As measured, bulk Cs2PtI6 (Fm-3m) has a band gap of 1.3 eV (powder, experimental gap). Calculations on the (111) surface of Cs2PtI6 (Fm-3m) (13.0 Å film) with r2SCAN yield a calculated bandgap of 1.0 eV.
Calculations on VTa2N3 (No. 174) with r2SCAN yield a DOS within ~0.4 eV of E_F of 0.247 states/eV per atom.
With PET-OMat-S (machine-learned potential), we obtain for a neutral H vacancy (2-fold site) in K2PdH4 (I4/mmm) (35-atom cell, from the pure elements) an energy of formation of 0.1 eV.
Calculations on Sn3SiC4 (No. 215) with GW (G0W0@PBE) yield a calculated bandgap of 2.0 eV.
Calculations on a (10-10) slab of AlN (aluminum nitride) (slab thickness = 13.5 Å) with RPBE (remark: doubtful: it includes the strain energy of another functional's geometry) yield a surface energy γ of 2.0 J m⁻².
Calculations on a (110) slab of AlCuCo (No. 216) (slab thickness = 5.8 Å) with PBEsol yield an avg. NN distance r_NN of 2.327 angstrom, a film thickness measured between the outermost atomic centers of 4.545 angstrom and a smallest interatomic separation of 2.233 angstrom.
With r2SCAN, we obtain for Zn substituting for Ga in GaAlAsSb (Pmm2) (1 in 8) (remark: doubtful) a substitution energy of 0.6 eV.
Calculations on C substituting for N in δ′-Ti2N (I41/amd) (1 in 10) with r2SCAN yield a substitution energy of 2.0 eV.
With r2SCAN, we obtain for a (100) slab of laurionite-type HPbOBr (slab thickness = 7.3 Å) a surface energy γ of 0.4 J m⁻².
With rVV10, we obtain for CrOCl (Pmmn) a m_h* (harmonic average over directions) of 0.956 m₀ and a max. atomic spin moment m_s of 2.399 Bohr magnetons.
With r2SCAN, we obtain for Al9AuPd5 (No. 157) (middle dopant–dopant configuration) a DOS within ~0.4 eV of E_F of 0.206 states/eV per atom and a defect–defect interaction energy (negative if attractive) of 0.067 eV.
With PBEsol, we obtain for a (010) slab of thenardite-type silver sulfate (slab thickness = 8.5 Å) a calculated minimum direct energy gap of 1.458 eV.